HSE06+D3 predicts that WSSe (R3m) has a calculated band gap E_g of 1.6 eV. In the lab, WSSe (R3m) shows an optical gap of 1.77 eV (film, 1 layer, 295 K, micro-photoluminescence peak).
vdW-DF2 gives CdGa4Sb4S (R3m) (+2.4% uniaxial strain along [11-20]) an E(ε) − E(0) of 2.628 meV atom⁻¹ and a uniaxial stress (tension positive) of 1.195 GPa.
LDA predicts that Zn8AlGa (C2/m, #12) (-1.5% biaxial strain parallel to (001), zero out-of-plane strain) has a mean density of states in a window of roughly ±0.2 eV centred on E_F of 0.285 states/eV per atom.
PET-OMAD-S (machine-learned potential) predicts that CaPdSn6 (P4/mmm, #123) has an E_f of -0.3 eV/atom.
r2SCAN gives β-MoB (Cmcm, #63) (+1.6% axial strain along [010] at fixed cross-section) an E(ε) − E(0) of 4.335 meV atom⁻¹ and a uniaxial stress (tension positive) of 8.080 GPa.
WC gives HfMoSi3C5 (P3m1, #156) a calculated band gap E_g of 0.0 eV.
LDA gives SrLa2PbO6 (R-3, #148) a calculated smallest direct gap of 2.961 eV.
vdW-DF gives La6SbBi5 (C2/m, #12) (-0.75% uniaxial deformation along [100]) a mean density of states in a window of roughly ±0.4 eV centred on E_F of 0.193 states/eV per atom.
PBEsol+SOC predicts that Mn2FePtNi2 (P4mm, #99) has a mean density of states in a window of roughly ±0.2 eV centred on E_F of 0.738 states/eV per atom, a largest local magnetic moment (spin contribution) of 3.456 μB and a magnitude of the largest atomic orbital magnetic moment of 0.063 μB.
MACE-MPA-0 (machine-learned potential) predicts that TaTi5Fe4Cu2 (I4/mmm) has an atomic volume of 14 A^3/atom.
SOGGA predicts that Ta2GaGe (P63/mmc, #194) has an atomic volume of 17 A^3/atom.
HSE06 predicts that Yb3Ag2HgGe3 (Imm2) has a calculated band gap E_g of 0.0 eV.